Calculated properties

Calculations on zirconia (ZrO2) (Pnma, no. 62) with DFT-r2SCAN yield a unit-cell parameter a of 10.59 Å, a b-axis lattice constant of 3.490 Å, a lattice parameter c of 3.837 Å, a mass density of 5.769 g/cm3 and a mean distance to the closest neighbouring atom of 2.070 Å. Experimentally, ZrO2 (phase not stated) has a density of 6.1 g/cm³ (ceramic, hot isostatically pressed).
With DFT-r2SCAN, we obtain for SrMgPt2Ga4 (Amm2, no. 38) a unit-cell parameter a of 7.190 Å, a b-axis lattice constant of 4.229 Å, a lattice parameter c of 9.933 Å, a mass density of 8.588 g/cm3 and a mean distance to the closest neighbouring atom of 2.638 Å.
With DFT-r2SCAN, we obtain for Cd2Hg2SSeTe2 (Cmm2, no. 35) a unit-cell parameter a of 8.928 Å, a b-axis lattice constant of 8.946 Å, a lattice parameter c of 6.257 Å, a mass density of 6.594 g/cm3 and a mean distance to the closest neighbouring atom of 2.661 Å.
Calculations on MgAg2SiSe4 (I-42m) (+1.5% uniaxial strain along [001]) with DFT-HSE06 yield a unit-cell parameter a of 5.748 Å, a lattice parameter c of 12.33 Å, a mass density of 4.761 g/cm3, a mean distance to the closest neighbouring atom of 2.424 Å, a minimum first-shell coordination distance d_min of Se of 2.290 Å and a distance from selenium to the furthest atom in its first coordination sphere of 2.666 Å.
With DFT-r2SCAN, we obtain for In2AlAsSb2 (P3m1, no. 156) a unit-cell parameter a of 4.437 Å, a lattice parameter c of 21.78 Å, a mass density of 5.142 g/cm3, a mean distance to the closest neighbouring atom of 2.668 Å, a minimum first-shell coordination distance d_min of In of 2.650 Å and a distance from indium to the furthest atom in its first coordination sphere of 2.836 Å.
Calculations on W3Rh5 (Amm2, no. 38) (at 1.5 gigapascals) with DFT-r2SCAN yield a unit-cell parameter a of 4.383 Å, a b-axis lattice constant of 5.457 Å, a lattice parameter c of 9.551 Å, a mass density of 15.50 g/cm3, a mean distance to the closest neighbouring atom of 2.692 Å and a minimum first-shell coordination distance d_min of W of 2.687 Å.
Calculations on Cd3HgSTe3 (P3m1) with DFT-r2SCAN yield a unit-cell parameter a of 4.524 Å, a lattice parameter c of 14.77 Å, a mass density of 6.042 g/cm3 and a mean distance to the closest neighbouring atom of 2.728 Å.
With DFT-r2SCAN, we obtain for BaTeSe2 (P4mm, no. 99) ((001) biaxial strain, ε = -2%) a unit-cell parameter a of 5.305 Å, a lattice parameter c of 4.384 Å, a mass density of 5.692 g/cm3, a mean distance to the closest neighbouring atom of 2.911 Å, a minimum first-shell coordination distance d_min of Se of 2.741 Å and a distance from selenium to the furthest atom in its first coordination sphere of 2.741 Å.
With DFT-r2SCAN, we obtain for VMo (Fd-3m, no. 227) a unit-cell parameter a of 6.128 Å, a mass density of 8.480 g/cm3 and a mean distance to the closest neighbouring atom of 2.653 Å.
Calculations on TaVO5 (P-1) with DFT-PBEsol yield a unit-cell parameter a of 4.763 Å, a b-axis lattice constant of 5.396 Å, a lattice parameter c of 6.541 Å, a mass density of 6.712 g/cm3 and a mean distance to the closest neighbouring atom of 1.794 Å.
With DFT-r2SCAN, we obtain for Li3Cl2At (Imm2, no. 44) ((001) biaxial strain, ε = -1.2%) a unit-cell parameter a of 4.173 Å, a b-axis lattice constant of 12.50 Å, a lattice parameter c of 5.721 Å, a mass density of 3.359 g/cm3, a mean distance to the closest neighbouring atom of 2.450 Å and a minimum first-shell coordination distance d_min of Li of 2.372 Å.
Calculations on Sc5Al2N7 (R-3m) (+1% biaxial strain in the (0001) plane) with DFT-r2SCAN yield a unit-cell parameter a of 3.132 Å, a lattice parameter c of 52.70 Å, a mass density of 4.194 g/cm3, a mean distance to the closest neighbouring atom of 2.187 Å, a minimum first-shell coordination distance d_min of Al of 2.129 Å and a distance from aluminum to the furthest atom in its first coordination sphere of 2.129 Å.
With DFT-r2SCAN, we obtain for CdSiN2 (I-42d, no. 122) ((001) biaxial strain, ε = -1.5%) a unit-cell parameter a of 4.740 Å, a lattice parameter c of 8.332 Å, a mass density of 5.980 g/cm3, a mean distance to the closest neighbouring atom of 1.874 Å, a minimum first-shell coordination distance d_min of N of 1.743 Å and a distance from nitrogen to the furthest atom in its first coordination sphere of 1.743 Å.
With DFT-r2SCAN, we obtain for calcium oxide (CaO) (at 4 gigapascals) a unit-cell parameter a of 4.744 Å, a mass density of 3.488 g/cm3, a mean distance to the closest neighbouring atom of 2.372 Å, a minimum first-shell coordination distance d_min of Ca of 2.372 Å, a distance from calcium to the furthest atom in its first coordination sphere of 2.372 Å and a relative volume variation of -3.140 %. When CaO (cF8, Fm-3m) at ambient pressure is measured, a = 4.8 Å. When CaO (lime, cubic, Fm-3m) at ambient pressure is measured, the density is 3.32 g/cm³.
Calculations on In4AsPSb2 (Cm, no. 8) with DFT-r2SCAN yield a unit-cell parameter a of 14.70 Å, a b-axis lattice constant of 4.442 Å, a lattice parameter c of 7.697 Å, a mass density of 5.429 g/cm3, a mean distance to the closest neighbouring atom of 2.652 Å and a lattice parameter β (conventional cell) of 100.1 deg.
With DFT-PBEsol, we obtain for Sr2NBr (R-3m) a unit-cell parameter a of 3.892 Å, a lattice parameter c of 21.83 Å, a mass density of 4.681 g/cm3, a mean distance to the closest neighbouring atom of 2.764 Å and an average distance between Sr and its 3 nearest neighbours of 2.611 Å. In the lab, it shows a = 3.932, c = 21.838 Å (diffraction).